When ZnTe in P63mc (+2% biaxial strain in the (0001) plane) is calculated with GGA-PBEsol, the computed smallest direct gap is 1.101 eV. When unstrained ZnTe (F-43m) is measured, the band gap is 2.26 eV.
When austenite (elemental iron) is calculated with HSE, the DOS near E_F (about ±0.2 eV) is 0.514 states/eV per atom, the spin polarization P close to the Fermi level is -59.48 % and the largest on-site spin moment is 3.056 μB. Measurements on Fe (Fm-3m) find an ordered moment of 0.7 μB (fcc, for Fe, metastable fcc phase).
When intermetallic Co5Pt6 in Immm, No. 71 is calculated with r2SCAN+rVV10, the magnetic moment per atom is 1.2 Bohr magnetons per atom.
When elemental bromine in I4/mmm, No. 139 is calculated with LDA (VWN) (remark: doubtful: it includes the strain energy of another functional's geometry), the relative energy E_rel (reference: Cmce structure) is 95.75 meV/atom.
We ran GGA-PBEsol on carbon diselenide in Cmce, No. 64 (at 2 GPa) and found that its computed VBM–CBM gap is 1.7 eV.
When MoSi3C4 in Fmm2 (Amm2 order) is calculated with r²SCAN, the mass per unit volume is 4.234 g/cc, the average nearest-neighbor distance is 1.919 Å, the cell length a is 6.329 Å, the b is 6.330 Å and the lattice parameter c is 8.938 Å.
When Fe3PtO (iron platinum oxide) in Pm-3m, No. 221 (parallel spin configuration) is calculated with HSE, the magnetic moment per atom is 2.0 Bohr magnetons per atom.
When ZnLiBN2 in I-4m2, No. 119 is calculated with LDA, the E_f is -0.9 eV per atom.